formula, symmetry, case, theory, remark, highest optical phonon frequency at Γ [1/cm], expt.
HfSSe, P2/m, +2.25% biaxial strain in the (100) plane, PET-OMat-S+D3(BJ) (machine-learned potential), without LO-TO splitting, 305, -
MgNi, Pm-3m, -, PET-MAD-S 1.6 (machine-learned potential), without LO-TO splitting, 291, -
InGaS2, -, "sheet, -2% biaxial strain in its plane", DFT (PBE), without LO-TO splitting, 334, -
BiAs, R3m, -, rVV10, without LO-TO splitting, 153, -
PbMgZnN2, P2/c, -, MACE-MPA-0 (machine-learned potential), without LO-TO splitting, 499, -
wurtzite InSb, -, +1% biaxial strain in the (11-20) plane, DFT (LDA), without LO-TO splitting, 180, "unstrained InSb (F-43m): highest zone-centre phonon 179.5 cm⁻¹ (300 K, THz-TDS and far-FTIR reflectivity)"
AlN, Fm-3m, -, CHGNet 0.3.0 (machine-learned potential), without LO-TO splitting, 287, "AlN (F-43m): highest zone-centre phonon 646 cm⁻¹ (film, infrared spectroscopic ellipsometry)"
WNi, R-3m, -, PET-OMat-S (machine-learned potential), without LO-TO splitting, 215, -
InAlAsBi, R3m, -, WC, without LO-TO splitting, 341, -
Al2B2N3P, P-6m2, -, rVV10, without LO-TO splitting, 1064, -
Ag5PS4Cl2, Amm2, +2.25% shear strain between [001] and [100], DFT (PBEsol), without LO-TO splitting, 500, -
SnSi3, R3m, -, DFT (r2SCAN), without LO-TO splitting, 473, -
InGaN2, R-3m, -, r2SCAN+D3(BJ), without LO-TO splitting, 602, -
InN, -, -, PET-MAD-S 1.6 (machine-learned potential), without LO-TO splitting, 571, "InN (F-43m): highest zone-centre phonon 457 cm⁻¹ (film, Raman scattering)"
GaAs, -, -, DFT (LDA), without LO-TO splitting, 274, highest zone-centre phonon 267.5 cm⁻¹ (zone-centre TO phonon)
Mg3As2, Pn-3m, -, DFT (PBE), without LO-TO splitting, 349, -